1. 211 MAX phase AlV2C: HSEsol (remark: without LO-TO splitting) top optical phonon 738 cm-1
2. monoclinic GaTe [C2/m]: HSE (remark: without LO-TO splitting) top optical phonon 284 cm-1; vs experimental value: highest zone-centre phonon 284 cm⁻¹ (Raman scattering)